{"compound": "MoO6Ta2", "space_group": "No. 162", "method": "r2SCAN+U", "compression modulus [GPa]": 192}
{"compound": "BBe6N4", "space_group": "No. 156", "method": "hybrid DFT (HSE06)", "calculated bandgap energy [eV]": 0.00}
{"compound": "Ba3Nb2O9Pd", "space_group": "No. 164", "method": "DFT (r2SCAN)", "density ρ [g/cm3]": 6.61, "formation energy ΔE_cp relative to the most competing phases [meV per atom]": 30, "cohesive energy [eV atom⁻¹]": 6.06}
{"compound": "BiCuCl4", "space_group": "P4122", "method": "hybrid DFT (HSE06)", "calculated lowest direct bandgap [eV]": 2.98, "calculated fundamental gap including spin–orbit effects [eV]": 2.35}
{"compound": "Hf6N10ScTi", "space_group": "No. 12", "method": "DFT (r2SCAN)", "rigidity modulus [GPa]": 138, "Young modulus [GPa]": 348}
{"compound": "Al3Co4Ge", "space_group": "No. 229", "method": "DFT (r2SCAN)", "max. atomic moment [μ_B]": 0.76, "μ_0M [T]": 0.00, "absolute value of the spin polarization at E_F [%]": 0.00, "FM stabilisation energy against the most favourable competing order [meV per magnetic atom]": -12}
{"compound": "thallium bismuth sulfide", "space_group": "No. 166", "method": "DFT (r2SCAN)", "formation enthalpy [eV atom⁻¹]": -0.49}
{"compound": "Al2O5V", "space_group": "No. 63", "method": "DFT (r2SCAN)", "density ρ [g/cm3]": 3.87, "formation energy ΔE_cp relative to the most competing phases [meV per atom]": 51, "cohesive energy [eV atom⁻¹]": 6.26}
{"compound": "As5Co2Ge", "space_group": "No. 44", "system": "NSP calculation", "method": "DFT (r2SCAN)", "cell volume per atom [A^3/atom]": 17.4}
{"compound": "MnIn(PO4)2", "space_group": "C2/m", "system": "ion: H, by: interstitial, directions: 1", "method": "r2SCAN+U (on a learned potential's structures, which DFT didn't relax again where its forces were small, with any size correction from that potential's own relaxations)", "interstitial H migration barrier along the lowest-energy path [eV]": 0.21}
{"compound": "AlGd7NbO32V7", "space_group": "No. 8", "method": "hybrid DFT (HSE06)", "formation enthalpy [eV atom⁻¹]": -3.02}
{"compound": "AlGa11O18", "space_group": "No. 143", "method": "DFT (r2SCAN)", "net spin moment [μB per atom]": 0.00}
{"compound": "gadolinium oxide", "space_group": "No. 167", "experiment": "Gd2O3 (C2/m): optical gap = 5.1 eV (roughly, at an unstated temperature, by electron energy-loss spectroscopy, on a thinned polycrystal)", "method": "hybrid DFT (HSE06)", "calculated lowest direct bandgap [eV]": 5.81}
{"compound": "RhSn4Sr", "space_group": "No. 63", "method": "DFT (r2SCAN)", "net spin moment [μB per atom]": 0.00}
{"compound": "O32Sb2Sn23Sr7", "space_group": "No. 1", "method": "hybrid DFT (HSE06)", "cell volume per atom [A^3/atom]": 18.9}
{"compound": "Li2MgSbSe4Tl", "space_group": "No. 8", "method": "r2SCAN+rVV10", "hydrogenic donor binding energy [meV]": 1.5, "effective donor Bohr radius a_D [angstrom]": 92.8, "total (electronic + ionic) dielectric constant ε_0 for screening of a point charge": 55.3}